Calculated properties

crystal, space group, system, functional, remark, result, measured
MgCdAl2Ga2O8, #44, -, GGA-PBEsol, doubtful, hole effective mass m_h* harmonically averaged over directions 1.099 m_e, -
CoNiGeSi, P21, -, GGA-PBE, -, D(E) averaged from about 0.2 eV below to about 0.2 eV above E_F 0.445 states/eV per atom, -
CoCuO4, #65, -, GGA-PBEsol, -, D(E) averaged from about 0.4 eV below to about 0.4 eV above E_F 0.749 states/eV per atom; spin polarization near the Fermi level -16.28 %; largest atomic spin magnetic moment 0.908 Bohr magnetons, -
SnGeSiN4, #11, "Ga_Sn, 1-in-4 replacement", GGA-PBE, -, substitution energy -0.33 eV, -
Hg6SSe2Te3, P3m1, "neutral Hg-on-Se antisite (site 2 of 2), 36-atom cell, from the pure elements", r²SCAN, -, formation energy 1.70 eV, -
wurtzite MgS (10-10), #186, 7.0 Å thick film, r²SCAN, -, CBM depth below vacuum 2.74 eV, -
HfWO4 (100), #65, 6.8 Å thick film, GGA-PBEsol, -, mean nearest-neighbor separation 1.942 Å; geometric slab thickness excluding atomic radii 6.516 Å; minimum interatomic distance 1.867 Å, -
MoPt2-type VPt2 (010), #71, 7.6 Å thick film, GGA-PBEsol, -, surface energy 3.07 J/m^2, -
cuprite (Cu2O), -, "(111)-oriented surface, 12.2 Å thick film", HSE, -, calculated minimum direct band gap 1.812 eV, bulk Cu2O (Pn-3m): band gap 2.1 eV (298 K)
Fe2NiC, #9, -, GGA-PBEsol, -, average bond length from Ni to its 2 closest atoms 1.886 Å; average bond length from Fe to its 2 closest atoms 1.870 Å, -
RuB2, Pmmn, -, r²SCAN, -, unit-cell edge length a 2.871 Å; b-axis lattice constant 4.646 Å; lattice parameter c 4.040 Å, "a = 4.645, b = 2.865, c = 4.046 Å (orthorhombic layered, puckered boron honeycomb, powder x-ray diffraction, on the paper's own axes)"
SnTe2, I41/amd, -, r²SCAN+rVV10, -, D(E) averaged from about 0.4 eV below to about 0.4 eV above E_F 0.535 states/eV per atom, -
CsSb2S4, #2, -, GGA-PBE, -, volume per atom 31.9 Å³ per atom, -
HfZrAl6, #107, "Sc_Hf, 20% Sc doping", GGA-PBEsol, -, unit-cell edge length a 3.982 Å; lattice parameter c 17.12 Å; avg. dopant–NN distance (12 neighbors) 2.883 Å; lattice volume change on a per-atom basis 0.199 %, -
Co2HfSi2, I4/mmm, "(100) surface, 5.5 Å film", GGA-PBE, -, D(E) averaged from about 0.2 eV below to about 0.2 eV above E_F 1.056 states/eV per atom, -
As2FeAlO6, #160, -, LAK, -, net spin moment 0.50 μ_B/atom, -
SnGeSi2O8, #5, -, GGA-PBE, -, volume per atom 16.3 Å³ per atom, -
Ge7Si3, #8, "Sb_Si (next to 3 Ge and 1 Si), 1-in-9 replacement", GGA-PBEsol, -, substitution energy 0.98 eV, -
Hf2Zr3C2N3, #71, -, PET-OMAD-S (machine-learned potential), without LO-TO splitting, highest optical phonon frequency at Γ 602 cm⁻¹, -
CoNi2Fe3, P3m1, "Pt substituting for Ni (next to 2 Co, 9 Fe and 3 Ni), 25% Pt", GGA-PBEsol, -, unit-cell edge length a 3.988 Å; lattice parameter c 4.940 Å; avg. dopant–NN distance (14 neighbors) 2.653 Å; lattice volume change on a per-atom basis 4.434 %, -
rock salt BaS (110), #225, 11.2 Å thick film, GGA-PBEsol, -, VBM depth below vacuum 3.75 eV, "BaS (cubic, Fm-3m): ionisation energy 4.9 eV (298 K, photoelectric threshold)"
ScCd3 (0001), #194, 7.4 Å thick film, GGA-PBEsol, doubtful, D(E) averaged from about 0.2 eV below to about 0.2 eV above E_F 0.580 states/eV per atom, -
InAl2Sb3 (11-20), #156, 4.5 Å thick film, AM05, doubtful: it includes the strain energy of another functional's geometry, surface energy 0.43 J/m^2, -
MgCd, Pmma, "(110) surface, 8.2 Å film", GGA-PBE, -, mean nearest-neighbor separation 2.979 Å; geometric slab thickness excluding atomic radii 6.062 Å; minimum interatomic distance 2.978 Å, -